We ran the study of a defect in HSE06 (with r2SCAN's lattice and size correction) on Ge on In's site in InTa3O9 (P21/m) and found that its EA − E_VBM of the defect (HSE06) is 2.67 eV, its HSE06 energy separation between the deepest defect level and the nearest band edge is 1.83 eV and its Ge donor level below the conduction band minimum (HSE06) is 1.83 eV.

When a (0001) slab of Zr2TaFe8Al (R3m) is calculated with DFT-r2SCAN (remark: on the Fe side of (0001), next to Fe), the r2SCAN activation energy for dissociation of adsorbed NH3 is 0.54 eV, the r2SCAN energy of NH3 fragments coadsorbed on neighboring sites is -1.61 eV and the r2SCAN transition-state energy for NH3 dissociation is -0.08 eV.

When BeSiP2 (I-42d) is calculated with DFT-r2SCAN, the lowest formation energy of an AB + BA antisite defect pair is 1.12 eV.

When Ag2HgSiSe3S (Cm) is calculated with DD-RSH-CAM with spin-orbit coupling, the calculated band-gap energy is 1.4 eV.

When a (11-20) slab of hexagonal cadmium telluride is calculated with r2SCAN+rVV10, the γ_surf is 0.3 J/m².

When TiP (Fm-3m) (no spin) is calculated with DFT-r2SCAN, the E_form is -1.2 eV/atom. As measured, TiP (hexagonal, P63/mmc) has a formation enthalpy of -283 kJ/mol (298 K).

When MgMnGe (P4/nmm) is calculated with DFT-r2SCAN, the max. atomic moment is 3.58 μ_B, the μ_0M_s is 0.00 T, the magnitude of the spin polarisation P at the Fermi energy is 0.00 % and the energy advantage of parallel spin alignment over the best alternative arrangement is -151 meV per magnetic atom. Measurements on it find an ordered moment of 2.9 μB (powder, for Mn, 2 K, neutron diffraction).

When a (10-1) slab of Pd7Au4Hg (P-1) is calculated with RPBE, the γ_surf is 0.8 J/m².

We ran DFT-r2SCAN on LuBi2O4I (P4/mmm) and found that its V/N is 18 Å^3/atom. As measured, it has a volume of 17.89 Å³/atom (diffraction).

We ran DFT-r2SCAN on Hf4ZrMnSb2 (I4/mcm) and found that its max. atomic moment is 2.58 μ_B, its μ_0M_s is 0.12 T, its magnitude of the spin polarisation P at the Fermi energy is 24 % and its energy advantage of parallel spin alignment over the best alternative arrangement is 8 meV per magnetic atom.

When rhombohedral lanthanum gallate is calculated with r2SCAN+rVV10, the E_form is -3.0 eV/atom.

When H in an interstitial position in Mg14AlBi (P-6m2) is calculated with DFT-r2SCAN (remark: sensitive to the k-mesh), the interstitial hydrogen binding energy is -0.04 eV.

When Li2MgHg (F-43m) is calculated with DFT-r2SCAN, the net spin moment is 0.0 μ_B/atom.

When RbAgHfTe3 (P2_1/m) is calculated with DFT-HSE06, the calculated band-gap energy is 0.8 eV.

When a (001) slab of scheelite zirconium germanate is calculated with DFT-r2SCAN (remark: on (001), with the saddle 0.62 eV below the gas), the energy barrier for dissociative chemisorption of H2O(g) with the chosen functional is 0.00 eV.

We ran DFT-r2SCAN on Fe3Co4Si (I4/mmm) and found that its V/N is 11 Å^3/atom.

We ran DFT-r2SCAN on MnGaAl2 (I4/mmm) and found that its crystallographic density Dx is 5.07 g/cm3, its ΔE vs. competing phases is 23 meV atom⁻¹, its cohesive energy is 3.50 eV/atom and its N(EF) is 0.33 per eV per atom.

We ran DFT-r2SCAN on the (201) surface of TaSn (P213) and found that its γ_surf is 1.4 J/m².

We ran r2SCAN+U on Mg8Mn3O11 (R-3m) and found that its shear modulus μ is 110 GPa and its Young's modulus E is 270 GPa.

We ran DFT-r2SCAN on Ca2Pd12Ge7 (P-6) and found that its net spin moment is 0.0 μ_B/atom.

We ran r2SCAN+rVV10 on Sr2AgZn7 (P-4m2) and found that its crystallographic density Dx is 6.12 g/cm3, its ΔE vs. competing phases is 41 meV atom⁻¹, its cohesive energy is 2.09 eV/atom and its N(EF) is 0.49 per eV per atom.

When Mg3Ga2Se6 (P1) is calculated with G0W0 with spin-orbit coupling, the calculated band-gap energy is 3.2 eV.

We ran DFT-r2SCAN on HfV3C (Pnma) and found that its V/N is 13 Å^3/atom.

We ran r2SCAN+rVV10 on ZrAsS (Immm) and found that its V/N is 19 Å^3/atom.